Rb2Sc2Bi2Se (I4/mmm) was studied in optB88-vdW, where its average volume per atom equals 34.9 Å³ per atom.
Ca2Rh3Pt (R-3m) (at p = 2.5 GPa) was studied in r2SCAN, where its average volume per atom equals 17.6 Å³ per atom.
Within MACE-MPA-0+D3(BJ) (machine-learned potential), Li2MgCdAs2 (P-4m2) is found to have an average volume per atom of 19.6 Å³ per atom.
lithium superoxide (LiO2) (Pa-3) (at p = 2.5 GPa) was studied in PBEsol, where its average volume per atom equals 8.7 Å³ per atom. In the lab, LiO2 (Fm-3m) at ambient pressure shows a volume of 8.59 Å³/atom (diffraction).
Cr3Au5 (Cmmm) (at p = 6 GPa) was studied in PET-OMat-S (machine-learned potential) (remark: not the ground state), where its average volume per atom equals 16.4 Å³ per atom.
C4H5N3O5 (P-1) was studied in PET-OMat-S+D3(BJ) (machine-learned potential), where its average volume per atom equals 9.6 Å³ per atom. Measurements on it find a volume of 9.84 Å³/atom (170 K, diffraction).
C6H3F3 (C2/c) was studied in r²SCAN+D3(BJ)-ATM, where its average volume per atom equals 10.8 Å³ per atom. When it is measured, the volume is 11.65 Å³/atom (233 K, diffraction).
Within rVV10, C4H3F2N (Pbca) (at 2 GPa) is found to have an average volume per atom of 9.1 Å³ per atom. As measured, C4H3F2N (Pbca) at ambient pressure has a volume of 10.40 Å³/atom (120 K, diffraction).